Calculated properties

CaAl2C2 [P-3m1] | r2SCAN+SOC | direction-averaged hole mass mh (harmonic mean) 0.475 m_0
ordered Si0.75Ge0.25S1.5Se0.5 [P1] | DFT-LDA | direction-averaged hole mass mh (harmonic mean) 1.614 m_0
AuZrPO5 [C2/c] | r2SCAN+D3(BJ) (remark: doubtful) | direction-averaged hole mass mh (harmonic mean) 3.067 m_0
B2NP [I-42d] | DFT-LDA | direction-averaged hole mass mh (harmonic mean) 0.800 m_0
Cu2ThBr6 [P-31m] | rVV10 (remark: doubtful) | direction-averaged hole mass mh (harmonic mean) 1.730 m_0
CaBeSbH [P3m1] | r2SCAN meta-GGA | direction-averaged hole mass mh (harmonic mean) 0.321 m_0
CsNa2P [Pmmn] | PBEsol+D3(BJ) | direction-averaged hole mass mh (harmonic mean) 1.221 m_0 | modulus of rigidity (Hill average) 10.02 GPa | Young's modulus (Voigt–Reuss–Hill average) 25.69 GPa | νH 0.282 | aggregate compressional wave velocity VP 3.308 km s⁻¹
Sr2CdPAs [P21/m] | TASK | direction-averaged hole mass mh (harmonic mean) 0.338 m_0
GaVO4 [I-4] | DFT (PBEsol) (remark: doubtful) | direction-averaged hole mass mh (harmonic mean) 4.444 m_0 | νH 0.153
Ga2Al2B2Sb3P3 [C2] | DFT (PBEsol) (remark: doubtful: the gap is so narrow that the bands may be inverted) | direction-averaged hole mass mh (harmonic mean) 0.215 m_0
Rb2NaTeH [P4/mmm] | DFT (PBEsol) | direction-averaged hole mass mh (harmonic mean) 0.621 m_0 | modulus of rigidity (Hill average) 10.38 GPa | Young's modulus (Voigt–Reuss–Hill average) 25.93 GPa | elastic stiffness constant C11 38.32 GPa | elastic stiffness constant C12 0.11 GPa
ordered AuHgScTe0.5S2.5 [P1] | vdW-DF-cx | direction-averaged hole mass mh (harmonic mean) 1.418 m_0
Sb2S2Se [R-3m] | DFT-LDA | direction-averaged hole mass mh (harmonic mean) 0.509 m_0
CaAgSb [F-43m] | r2SCAN meta-GGA | direction-averaged hole mass mh (harmonic mean) 0.087 m_0 [observed: CaAgSb (Pnma): hole mass 0.5 m_e (polycrystal, 323 K, Seebeck and Hall data)]
AlGa3O4F4 [P-6m2] | HISS+SOC | direction-averaged hole mass mh (harmonic mean) 2.199 m_0
Sn4TiS4Se6 [P3m1] | MGGAC | direction-averaged hole mass mh (harmonic mean) 1.481 m_0
Rb2BaThTe4 [P2/m] | TASK (remark: doubtful) | direction-averaged hole mass mh (harmonic mean) 0.733 m_0
ordered La2GeBr1.5Cl0.5 [Cm] | r2SCAN+D3(BJ) | direction-averaged hole mass mh (harmonic mean) 0.956 m_0
Ga2SSe2 [Imm2] | DFT (PBEsol) (remark: doubtful) | direction-averaged hole mass mh (harmonic mean) 1.016 m_0
RbInS2 [R-3m] | DFT (PBEsol) | direction-averaged hole mass mh (harmonic mean) 0.661 m_0 | modulus of rigidity (Hill average) 23.83 GPa | Young's modulus (Voigt–Reuss–Hill average) 61.28 GPa | elastic stiffness constant C11 80.12 GPa | elastic stiffness constant C12 36.29 GPa
Ag3NbS3Se [R3m] | rMS-RPBEl | direction-averaged hole mass mh (harmonic mean) 0.757 m_0
Sn3Pb2SeTe4 [C2/m] | optB88-vdW (remark: doubtful: the gap is so narrow that the bands may be inverted) | direction-averaged hole mass mh (harmonic mean) 0.068 m_0
Ba2MgSe3 [Immm] | TASK | direction-averaged hole mass mh (harmonic mean) 0.676 m_0 | optical transition energy (median) 7.521 eV
Ba4SiGe [R-3m] | HLE17 | direction-averaged hole mass mh (harmonic mean) 0.698 m_0